* Cu2Sn3SiN4 [P21]: r²SCAN+rVV10 (remark: the magnetic order is undecided) largest atomic magnetic moment 0.26 μB, net magnetization 0.01 T, Fermi-level spin polarization magnitude 12 %, energy advantage of parallel spin alignment over the best alternative arrangement 1 meV per magnetic atom
* VFe6Ir2Ga3 [Imm2, #44]: r²SCAN+rVV10 largest atomic magnetic moment 2.86 μB, net magnetization 1.08 T, Fermi-level spin polarization magnitude 23 %
* NaNiO2 [Pna21]: HSE06 largest atomic magnetic moment 1.94 μB, net magnetization 0.00 T, energy advantage of parallel spin alignment over the best alternative arrangement -126.9 meV per magnetic atom [measured: NaNiO2 (monoclinic Jahn-Teller distorted layered structure, C2/m): ordered moment 1 μB (powder, for Ni, neutron diffraction)]
* U2Ir3Si [P63/mmc]: r²SCAN (remark: the magnetic order is undecided) largest atomic magnetic moment 1.48 μB, net magnetization 0.00 T, Fermi-level spin polarization magnitude 0.00 %, energy advantage of parallel spin alignment over the best alternative arrangement -3.4 meV per magnetic atom
* MoFe2Ga4 [I4/mmm, #139]: r²SCAN largest atomic magnetic moment 2.78 μB, net magnetization 0.58 T, Fermi-level spin polarization magnitude 42 %, energy advantage of parallel spin alignment over the best alternative arrangement 25 meV per magnetic atom
* Mn2TiO6 [P42/mnm]: r²SCAN largest atomic magnetic moment 2.41 μB, net magnetization 0.00 T, energy advantage of parallel spin alignment over the best alternative arrangement -34 meV per magnetic atom
* VRhGe [Pnma]: r²SCAN largest atomic magnetic moment 1.93 μB, net magnetization 0.00 T, Fermi-level spin polarization magnitude 0.00 %, energy advantage of parallel spin alignment over the best alternative arrangement -103 meV per magnetic atom
* YWO4 [Cmmm, #65]: r²SCAN+U largest atomic magnetic moment 0.44 μB, net magnetization 0.00 T, energy advantage of parallel spin alignment over the best alternative arrangement -1 meV per magnetic atom
* Mn6SiB [Pmc21, #26]: r²SCAN largest atomic magnetic moment 3.25 μB, net magnetization 0.00 T, Fermi-level spin polarization magnitude 0.00 %
* BiMoO3 [R3c, #161]: r²SCAN+U largest atomic magnetic moment 1.71 μB, net magnetization 0.00 T, energy advantage of parallel spin alignment over the best alternative arrangement -15 meV per magnetic atom
* CoGaNbS4 [P2/m, #10]: r²SCAN+rVV10 largest atomic magnetic moment 2.01 μB, net magnetization 0.01 T, Fermi-level spin polarization magnitude 0.00 %, energy advantage of parallel spin alignment over the best alternative arrangement -70 meV per magnetic atom
* Zn3O2Te [P1]: r²SCAN+rVV10 largest atomic magnetic moment 0.12 μB, net magnetization 0.01 T, Fermi-level spin polarization magnitude 28 %
* CuCoVO4 [R3, #146]: r²SCAN+U+rVV10 (remark: the magnetic order is undecided) largest atomic magnetic moment 2.47 μB, net magnetization 0.00 T, energy advantage of parallel spin alignment over the best alternative arrangement -2 meV per magnetic atom
* LuIrO4 [P21/c]: r²SCAN largest atomic magnetic moment 0.76 μB, net magnetization 0.00 T, energy advantage of parallel spin alignment over the best alternative arrangement -13 meV per magnetic atom
* TaCo3CuAs4 [Pm]: r²SCAN+rVV10 (remark: the magnetic order is undecided) largest atomic magnetic moment 1.09 μB, net magnetization 0.09 T, Fermi-level spin polarization magnitude 30 %
* Ni4Pd [Immm]: r²SCAN+rVV10 largest atomic magnetic moment 0.86 μB, net magnetization 0.69 T, Fermi-level spin polarization magnitude 77 %, energy advantage of parallel spin alignment over the best alternative arrangement 26 meV per magnetic atom
* MnZn2Ga2P4 [P-421m, #113]: r²SCAN+rVV10 largest atomic magnetic moment 3.70 μB, net magnetization 0.00 T, energy advantage of parallel spin alignment over the best alternative arrangement -343 meV per magnetic atom
* CoSc2ZrO6 [R3, #146]: r²SCAN+U largest atomic magnetic moment 2.61 μB, net magnetization 0.00 T, energy advantage of parallel spin alignment over the best alternative arrangement -1 meV per magnetic atom
* Mg2V2(PO4)2(OH)F [P-1, #2]: r²SCAN+U largest atomic magnetic moment 2.21 μB, net magnetization 0.00 T, energy advantage of parallel spin alignment over the best alternative arrangement -79.3 meV per magnetic atom
* CrV2O7 [C2/c, #15]: r²SCAN (remark: the magnetic order is undecided) largest atomic magnetic moment 1.83 μB, net magnetization 0.24 T, Fermi-level spin polarization magnitude 100 %, energy advantage of parallel spin alignment over the best alternative arrangement 1 meV per magnetic atom
* SrCaVWO6 [P-1, #2]: HSE06 largest atomic magnetic moment 2.01 μB, net magnetization 0.00 T, energy advantage of parallel spin alignment over the best alternative arrangement -70 meV per magnetic atom
* Ti4CrGa14Ge [I4/m]: PBEsol (remark: the magnetic order is undecided) largest atomic magnetic moment 1.52 μB, net magnetization 0.05 T, Fermi-level spin polarization magnitude 26 %, energy advantage of parallel spin alignment over the best alternative arrangement 3 meV per magnetic atom
* Y4Mn3Co3Al2 [C2/m, #12]: r²SCAN largest atomic magnetic moment 3.60 μB, net magnetization 0.05 T, Fermi-level spin polarization magnitude 15 %, energy advantage of parallel spin alignment over the best alternative arrangement -97 meV per magnetic atom
* NbMoO4 [I41md, #109]: r²SCAN+U largest atomic magnetic moment 1.68 μB, net magnetization 0.00 T, energy advantage of parallel spin alignment over the best alternative arrangement -7.2 meV per magnetic atom
* CuGaVO5 [Pnma, #62]: r²SCAN+U largest atomic magnetic moment 0.69 μB, net magnetization 0.00 T, energy advantage of parallel spin alignment over the best alternative arrangement -12 meV per magnetic atom
* Ti4Cr2InSn [P-4m2, #115]: r²SCAN largest atomic magnetic moment 3.39 μB, net magnetization 0.07 T, Fermi-level spin polarization magnitude 79 %
* HoTi3Sn [P4/nmm, #129]: r²SCAN (remark: 4f moments left out; the magnetic order is undecided) largest atomic magnetic moment 0.26 μB, net magnetization 0.10 T, Fermi-level spin polarization magnitude 0.00 %, energy advantage of parallel spin alignment over the best alternative arrangement 1 meV per magnetic atom
* Sr3Ru2O7 [Ccce, #68]: r²SCAN (remark: the magnetic order is undecided) largest atomic magnetic moment 1.12 μB, net magnetization 0.30 T, Fermi-level spin polarization magnitude 100 %, energy advantage of parallel spin alignment over the best alternative arrangement 1 meV per magnetic atom
* Ca3Mn2Ni4As6 [I4/mmm, #139]: r²SCAN largest atomic magnetic moment 3.79 μB, net magnetization 0.00 T, Fermi-level spin polarization magnitude 0.00 %, energy advantage of parallel spin alignment over the best alternative arrangement -332 meV per magnetic atom
* AlVSeS3 [P21/m]: r²SCAN+rVV10 (remark: the magnetic order is undecided) largest atomic magnetic moment 1.36 μB, net magnetization 0.13 T, Fermi-level spin polarization magnitude 73 %, energy advantage of parallel spin alignment over the best alternative arrangement 0.0 meV per magnetic atom
* MnCo2CuInSi [R3m, #160]: r²SCAN largest atomic magnetic moment 3.24 μB, net magnetization 0.00 T, Fermi-level spin polarization magnitude 0.00 %, energy advantage of parallel spin alignment over the best alternative arrangement -9 meV per magnetic atom
* V3SnC [Pm-3m, #221]: r²SCAN largest atomic magnetic moment 1.24 μB, net magnetization 0.38 T, Fermi-level spin polarization magnitude 24 %, energy advantage of parallel spin alignment over the best alternative arrangement -21 meV per magnetic atom